Computed values

[rigid-ion Morse (force field)] SnTi2O6 (P-31m): mean atomic volume = 10.9 Å³/atom
[PET-OMat-S (machine-learned potential)] Al5Mn (P-62m), (0001) in-plane biaxial strain of +1%: mean atomic volume = 14.6 Å³/atom
[rVV10] Ge3Sb2SeTe5 (R3m): mean atomic volume = 30.6 Å³/atom
[rVV10] γ′-GaSe: mean atomic volume = 25.8 Å³/atom; vs measured: GaSe (P63/mmc): volume = 24.24 Å³/atom (diffraction)
[MACE-MPA-0 (machine-learned potential)] Ga2VTi3N2 (P3m1): mean atomic volume = 12.7 Å³/atom
[HSE06] SnPb3C2Ge2 (Pmm2), +1.6% biaxial strain in the (001) plane: mean atomic volume = 24.3 Å³/atom
[r²SCAN] GaYN2 (P-4m2), +1% uniaxial deformation along [100]: mean atomic volume = 14.7 Å³/atom
[PBEsol] TiZrMoIr (F-43m): mean atomic volume = 16.1 Å³/atom